DFT results

According to DFT-PBE, a slab cut parallel to the (100) plane of tantalum trialuminide (about 8 Å thick, with Ga for the outermost Al) has an electron work function of 4.40 eV.
At the PBEsol+D3(BJ) level, a nanosheet of Bi1 Sb1 Se1 Te2 in R3m, no. 160 (1 layer) shows a cleavage energy Ecl of 0.77 J m-2.
At the DFT-PBEsol level, Mn2AlB2 MAB phase in Cmmm shows a mean density of states in a window of roughly ±0.4 eV centred on EF of 0.579 states/eV per atom, a near-EF spin polarization of 16.28 % and a largest atomic spin magnetic moment of 0.342 Bohr magnetons. In the lab, it shows an ordered moment of 0.71 μB (for Mn, 1.6 K, neutron powder diffraction).
At the DFT-HSE06 level, the (001) face of gamma-lithium aluminium oxide (4.7 Å film) shows an electron affinity (EA) of 2.16 eV.
According to DFT-HSE06, a neutral vacancy on the Sb sublattice (V_Sb) (site 1 of 2) in Al6 As3 P1 Sb2 in Pmm2, no. 25 (24-atom cell) (remark: doubtful: the moment doesn't fit the electron count, so bands are partly filled on this k-mesh) has a calculated energy of the lowest unoccupied state relative to the highest occupied state of 0.000 eV, a M_tot per cell of 0.750 Bohr magnetons and a largest atomic spin magnetic moment of 0.041 Bohr magnetons.
According to DFT-r2SCAN, the (100) surface of La2Ni2In in P4/mbm (3.8 Å film) (remark: doubtful) has a mean density of states in a window of roughly ±0.2 eV centred on EF of 0.677 states/eV per atom.
According to DFT (LDA), Al2 Ga1 N3 in P-3m1, no. 164 has a calculated maximum bandgap in the neighbourhood of the Fermi energy of 1.813 eV and a calculated energy of the lowest unoccupied state relative to the highest occupied state of 1.813 eV. Measurements on Al2 Ga1 N3 (alloy, P63mc) find a band gap of 4.87 eV (film, optical transmittance and reflectance).
At the PBEsol+D3(BJ) level, Au7 Cs2 Rb2 Sn2 in R3m, no. 160 shows a calculated energy band gap of 0.00 eV.